Calculated properties

GGA-PBEsol gives the point defect Cr_{Zr} in zircon-type ZrSiO₄ (on 1 of 6 sublattice sites) an a-axis length of 6.558 Å, a c lattice constant of 5.980 Å, a doped-site bond distance d_avg, averaged over the 8 nearest neighbours of 2.147 Å and a volumetric strain based on volume per atom of -1.896 %.
GGA-PBEsol gives Zn substituting for Ni in UNi2P2 (space group I4/mmm) (1 in 10) an a-axis length of 3.671 Å, a c lattice constant of 10.20 Å, a doped-site bond distance d_avg, averaged over the 4 nearest neighbours of 2.363 Å and a volumetric strain based on volume per atom of 1.417 %.
r2SCAN meta-GGA predicts that TiTaCr intermetallic (space group Imma, no. 74) has an a-axis length of 4.854 Å, a b-axis length of 5.307 Å, a c lattice constant of 7.097 Å, a ρ_calc of 10.20 g/cm^3, a nearest-neighbor distance averaged over all atoms of 2.618 Å and a mean Ti–neighbor distance (12 nearest neighbors) of 2.749 Å.
r2SCAN meta-GGA predicts that Pb substituting for Al (site 2 of 3) in Al3B2P5 (space group R3m) (1 in 9) has an a-axis length of 3.615 Å, a c lattice constant of 45.87 Å, a doped-site bond distance d_avg, averaged over the 4 nearest neighbours of 2.547 Å and a volumetric strain based on volume per atom of 2.073 %.
r2SCAN+rVV10 gives the point defect P_{Se} (next to 2 Pt and 1 Te) in ordered PtS₀.₅SeTe₀.₅ (space group P2₁, no. 4) (doped with 12.5% phosphorus) an a-axis length of 5.705 Å, a b-axis length of 8.471 Å, a c lattice constant of 5.869 Å, a doped-site bond distance d_avg, averaged over the 3 nearest neighbours of 2.349 Å and a volumetric strain based on volume per atom of -2.189 %.
GGA-PBEsol predicts that the point defect Ga_{Ni} (site 5 of 5) in MnFe₂Pt₂Ni₅ intermetallic (space group P4mm, no. 99) (doped with 10% gallium) has an a-axis length of 2.629 Å, a c lattice constant of 17.41 Å, a doped-site bond distance d_avg, averaged over the 12 nearest neighbours of 2.618 Å and a volumetric strain based on volume per atom of 1.291 %.
r2SCAN meta-GGA predicts that the point defect Si_{Co} in hexagonal Co₃N (on 1 of 18 sublattice sites) has an a-axis length of 4.574 Å, a c lattice constant of 4.256 Å, a doped-site bond distance d_avg, averaged over the 2 nearest neighbours of 1.784 Å and a volumetric strain based on volume per atom of 1.171 %.
rev-vdW-DF2 predicts that I1 N1 Zr1 (space group P4/nmm, no. 129) has an a-axis length of 3.792 Å, a c lattice constant of 9.168 Å, a ρ_calc of 5.848 g/cm^3, a nearest-neighbor distance averaged over all atoms of 2.533 Å and a mean Zr–neighbor distance (4 nearest neighbors) of 2.132 Å. Experiment gives I1 N1 Zr1 (FeOCl type, Pmmn) a density of 5.31 g/cm³ (X-ray density, X-ray powder diffraction).
r2SCAN meta-GGA gives Si substituting for N (site 4 of 5) in Sc3GaN4 (space group Pmmm) (3.12% Si) an a-axis length of 3.215 Å, a b-axis length of 4.477 Å, a c lattice constant of 12.72 Å, a doped-site bond distance d_avg, averaged over the 6 nearest neighbours of 2.464 Å and a volumetric strain based on volume per atom of 4.535 %.
r2SCAN meta-GGA gives the point defect P_{Te} (site 2 of 3) in ordered Mg₀.₅Cd₀.₅Se₀.₂₅Te₀.₇₅ (space group C2, no. 5) (on 1 of 12 sublattice sites) an a-axis length of 8.997 Å, a b-axis length of 12.68 Å, a c lattice constant of 8.969 Å, a doped-site bond distance d_avg, averaged over the 4 nearest neighbours of 2.503 Å and a volumetric strain based on volume per atom of -2.043 %.
HSE06 hybrid DFT predicts that ordered TiPtGe₀.₆Si₀.₄ (space group R3m, no. 160) has an a-axis length of 4.169 Å and a c lattice constant of 51.10 Å.
r2SCAN meta-GGA predicts that C15 LuRh₂ has an a-axis length of 7.414 Å. In the lab, it shows a = 7.422 Å (diffraction).
r2SCAN meta-GGA gives the indium gallium aluminum arsenide InGaAl₄As₆ (space group Cm, no. 8) an a-axis length of 17.71 Å, a b-axis length of 4.062 Å and a c lattice constant of 8.131 Å.
r2SCAN meta-GGA gives the point defect Sn_{P} in Ge1 Mg1 P2 (space group I4̄2d, no. 122) (on 1 of 16 sublattice sites) an a-axis length of 5.805 Å, a c lattice constant of 10.72 Å, a doped-site bond distance d_avg, averaged over the 4 nearest neighbours of 2.697 Å and a volumetric strain based on volume per atom of 2.382 %.
r2SCAN meta-GGA gives GaAlSb2 (space group C222) an a-axis length of 3.171 Å, a b-axis length of 7.683 Å and a c lattice constant of 7.711 Å.
r2SCAN meta-GGA gives Ru substituting for Ir in SrLaIr2Ga2 (space group P-3m1) (1 in 8) an a-axis length of 4.274 Å, a c lattice constant of 8.724 Å, a doped-site bond distance d_avg, averaged over the 3 nearest neighbours of 2.467 Å and a volumetric strain based on volume per atom of 0.016 %.
rev-vdW-DF2 predicts that ordered Mo₀.₅W₀.₅STe (space group P6̄m2, no. 187) has an a-axis length of 3.336 Å and a c lattice constant of 13.30 Å.
r2SCAN meta-GGA gives AuO (space group C2/c) an a-axis length of 13.05 Å, a b-axis length of 3.822 Å, a c lattice constant of 5.617 Å, a ρ_calc of 11.03 g/cm^3, a nearest-neighbor distance averaged over all atoms of 2.022 Å and a mean Au–neighbor distance (2 nearest neighbors) of 2.023 Å.
r2SCAN meta-GGA predicts that the point defect Re_{Pt} (10-fold site) in platinum germanide Pt₃Ge₂ (space group Cmcm, no. 63) (doped with 5.56% rhenium) has an a-axis length of 3.496 Å, a b-axis length of 12.17 Å, a c lattice constant of 7.600 Å, a doped-site bond distance d_avg, averaged over the 10 nearest neighbours of 2.730 Å and a volumetric strain based on volume per atom of -0.136 %.
r2SCAN meta-GGA predicts that Ba3In2P4 (space group C2/c) has an a-axis length of 14.07 Å, a b-axis length of 10.91 Å and a c lattice constant of 7.127 Å.
r2SCAN meta-GGA predicts that the hafnium titanium molybdenum nitride Hf₂TiMo₃N₆ (space group P1, no. 1) has an a-axis length of 5.067 Å, a b-axis length of 5.067 Å and a c lattice constant of 6.404 Å.
r2SCAN meta-GGA predicts that the point defect In_{Sn} in Y₂ZnSn intermetallic (space group P1̄, no. 2) (on 1 of 8 sublattice sites) has an a-axis length of 4.235 Å, a b-axis length of 6.009 Å, a c lattice constant of 8.592 Å, a doped-site bond distance d_avg, averaged over the 2 nearest neighbours of 2.760 Å and a volumetric strain based on volume per atom of 0.129 %.
r2SCAN meta-GGA gives TaMoCuAl₈ intermetallic (space group Cm, no. 8) an a-axis length of 9.300 Å, a b-axis length of 3.699 Å and a c lattice constant of 10.11 Å.
r2SCAN meta-GGA predicts that the point defect Si_{Al} (site 1 of 3) in Mg₅Al₉ intermetallic (space group R3̄m, no. 166) (on 1 of 36 sublattice sites) has an a-axis length of 5.352 Å, a c lattice constant of 32.08 Å, a doped-site bond distance d_avg, averaged over the 6 nearest neighbours of 2.675 Å and a volumetric strain based on volume per atom of -0.387 %.
r2SCAN meta-GGA gives Mo substituting for Si (12-fold site) in C49 TiSi2 (space group Cmcm) (25% Mo) an a-axis length of 3.869 Å, a b-axis length of 13.01 Å, a c lattice constant of 3.502 Å, a doped-site bond distance d_avg, averaged over the 12 nearest neighbours of 2.732 Å and a volumetric strain based on volume per atom of 3.526 %.
GGA-PBEsol predicts that Fe₆CoPt intermetallic (space group P4/mmm, no. 123) has an a-axis length of 4.043 Å and a c lattice constant of 5.766 Å.
GGA-PBEsol predicts that Co₇Ga intermetallic (space group Fm3̄m, no. 225) has an a-axis length of 6.995 Å.
r2SCAN meta-GGA gives the point defect Sn_{Ga} (next to 3 As and 1 P) in ordered In₀.₂₅Ga₀.₇₅P₀.₂₅As₀.₇₅ (space group P1, no. 1) (on 1 of 12 sublattice sites) an a-axis length of 4.075 Å, a b-axis length of 7.083 Å, a c lattice constant of 7.061 Å, a doped-site bond distance d_avg, averaged over the 4 nearest neighbours of 2.642 Å and a volumetric strain based on volume per atom of 2.562 %.
r2SCAN meta-GGA predicts that Li substituting for V in V2GaC (space group P63/mmc) (1 in 16) has an a-axis length of 2.913 Å, a c lattice constant of 12.84 Å, a doped-site bond distance d_avg, averaged over the 3 nearest neighbours of 2.066 Å and a volumetric strain based on volume per atom of 0.256 %.
r2SCAN meta-GGA predicts that the point defect Pb_{In} in Al3 As5 B1 In1 (space group R3m, no. 160) (on 1 of 4 sublattice sites) has an a-axis length of 3.967 Å, a c lattice constant of 49.31 Å, a doped-site bond distance d_avg, averaged over the 4 nearest neighbours of 2.704 Å and a volumetric strain based on volume per atom of 0.898 %.
HSE06 hybrid DFT predicts that the point defect Co_{Al} in Al1 F5 H2 K2 O1 (space group Cmcm, no. 63) (on 1 of 4 sublattice sites) has an a-axis length of 9.633 Å, a b-axis length of 8.069 Å, a c lattice constant of 7.603 Å, a doped-site bond distance d_avg, averaged over the 6 nearest neighbours of 1.918 Å and a volumetric strain based on volume per atom of 1.511 %.
HSE06+D3 predicts that AlGeTe3 (space group P-31m) has an a-axis length of 6.900 Å, a c lattice constant of 7.295 Å, a ρ_calc of 5.327 g/cm^3, a nearest-neighbor distance averaged over all atoms of 2.584 Å and a mean interlayer distance of 7.295 Å.